Simulation summary

MgHg5S2Te4 (#156), ε_biax = +2.4% in the (0001) plane, all other strains zero
functional: r²SCAN
computed band gap: 0.00 eV

palmierite-type strontium orthovanadate
functional: HSE
volume: 14.2 Å³ per atom
experiment: volume 14.10 Å³/atom (diffraction)

SrCaAg4Ge2S8 (#16)
functional: vdW-DF2
remark: doubtful: it includes the strain energy of another functional's geometry
formation energy: -0.84 eV per atom

Co4PdNi (#8)
functional: BEEF-vdW
density of states within about 0.2 eV of the Fermi level: 1.056 states/eV per atom
spin polarisation near the Fermi level: -74.52 %
largest spin moment on one atom: 1.752 μB

GeSe2 (germanium(IV) selenide) (#43)
functional: r²SCAN
longest distance from Ge to its first shell of neighbours: 2.379 Å

CoPt5 (#123), lattice fixed to that of CoAu5
functional: PBEsol+DMFT
computed band gap: 0.00 eV

EuPtGe3 (I4mm)
functional: GGA-PBEsol
remark: doubtful: the average over energy may be far from the value at the Fermi level itself, and can even change the other way
density of states within about 0.2 eV of the Fermi level: 0.788 states/eV per atom
spin polarisation near the Fermi level: 59.08 %

Pb2SiC (#160)
functional: r²SCAN+SOC
formation energy: 0.63 eV per atom